Computed values

r2SCAN+rVV10 run on MoOI2Cl2 in P1 finished: calculated density = 4.531 g cm⁻³, average nearest-neighbour interatomic distance = 2.243 Å, average nearest-neighbor distance for chlorine atoms = 2.316 Å, average nearest-neighbor distance for iodine atoms = 2.687 Å
AM05 run on Zr2Pd9Ge in P4/mmm, Nb_Zr, sublattice concentration 1/4 (remark: doubtful: it includes the strain energy of another functional's geometry) finished: substitution energy = 1.9 eV
PBEsol run on VCu2 in Immm (remark: doubtful: it relaxed to a cell whose proportions differ from the given one's by over 8%) finished: cell volume per atom = 12 A^3/atom
HSE06 run on zinc-blende ZnSe in F-43m, Ru substituting for Zn, 1 in 16 (remark: doubtful: it includes the strain energy of another functional's geometry) finished: substitution energy = 3.3 eV
r²SCAN run on Co2PtNi8 in C2/m finished: D(E) averaged from about 0.4 eV below to about 0.4 eV above E_F = 1.028 states/eV per atom, DOS spin polarization near E_F = -71.93 %, largest on-site spin moment = 2.015 Bohr magnetons
r2SCAN+SOC run on NbIr2Rh in P4/mmm, Ta_Nb, 12.5% Ta substitution finished: D(E) averaged from about 0.4 eV below to about 0.4 eV above E_F = 0.431 states/eV per atom
r2SCAN+SOC run on Y3IrPd2Al3 in P-62m, (10-10) surface, 6.0 Å film finished: D(E) averaged from about 0.2 eV below to about 0.2 eV above E_F = 0.531 states/eV per atom
HSE06 run on Fe4ZnGa(100) surface in C2/m, d_slab = 14.0 Å finished: net magnetic moment μ = 1.8 μ_B/atom
LDA run on ordered Sr0.75Ca0.25HfSb2 in R-3m (remark: doubtful: it includes the strain energy of another functional's geometry) finished: mixing enthalpy with respect to R-3m CaHfSb2 and R-3m SrHfSb2 = 4.270 meV/atom
r2SCAN+rVV10 run on Mg5Sc4 in I4/mmm, Sc_Mg⁰ (next to 8 Mg and 4 Sc), 27-atom supercell, Sc-rich conditions finished: E_form = 0.6 eV
LDA run on Co4Ni5 in I4/mmm, (100) surface, 3.7 Å film (remark: doubtful: it includes the strain energy of another functional's geometry) finished: surface energy σ = 3.3 J/m2
r²SCAN run on Sc3PtZn3Si2 in P-62m, (10-10) surface, 16.9 Å film finished: surface energy σ = 1.6 J/m2
r²SCAN run on YTiSi2O7 in C2, H substituting for O (site 2 of 4), 14.3% H finished: length of lattice vector a = 6.661 Å, b-axis length = 8.679 Å, unit cell dimension c = 4.754 Å, average distance from the impurity site to its closest neighbour = 1.534 Å, change in cell volume per atom = 3.373 %
PBEsol run on Sc2InN(001) surface in Cmcm, d_slab = 4.5 Å finished: workfunction = 3.3 eV
HSE06 run on La3Rh9P2 in P-3m1, S_P, sublattice concentration 1/4 finished: substitution energy = 0.9 eV
BEEF-vdW run on Zn2NI in Pnma (remark: doubtful: it includes the strain energy of another functional's geometry) finished: E_f = -0.3 eV/atom
GW (G₀W₀@PBEsol) run on ordered Mg0.375Zn0.625Se0.5Te0.5 in Pm finished: calculated largest energy gap near the Fermi level = 2.026 eV, calculated occupied-unoccupied gap = 2.026 eV
r2SCAN+SOC run on SrPdCuGe2(100) surface in I-4m2, d_slab = 4.3 Å finished: workfunction = 3.5 eV
LDA run on ordered Mg0.125Cd0.125Zn0.75O in Pm, P_O (site 5 of 8), sublattice concentration 1/16 (remark: doubtful: it includes the strain energy of another functional's geometry) finished: substitution energy = 4.9 eV
PET-MAD-S 1.6 (machine-learned potential) run on CuAuSn in F-43m (remark: without LO-TO splitting) finished: top zone-centre optical mode = 179 cm^-1
HSE06 run on CeY3S6(010) surface in P21/m, d_slab = 5.9 Å (remark: doubtful: this k-mesh is coarse for a metal) finished: VBM depth below vacuum = 5.6 eV
N12 run on ilmenite-type ZnTiO3 in R-3, Ir_Ti, 25% Ir substitution (remark: doubtful: the cells may be in different spin or electronic states, so their differences needn't come from the stated change) finished: calculated largest energy gap near the Fermi level = 1.374 eV, calculated occupied-unoccupied gap = 0.000 eV [experimental value: undoped ZnTiO3 (R-3): band gap 3.1 eV]
HISS run on TaPd2 in Fmmm finished: cell volume per atom = 16 A^3/atom [experimental value: TaPd2 (Immm): volume 15.36 Å³/atom (diffraction)]
r²SCAN run on InGa4AlP6 in C2, Sn substituting for In, 1 in 4 (remark: doubtful) finished: substitution energy = 1.7 eV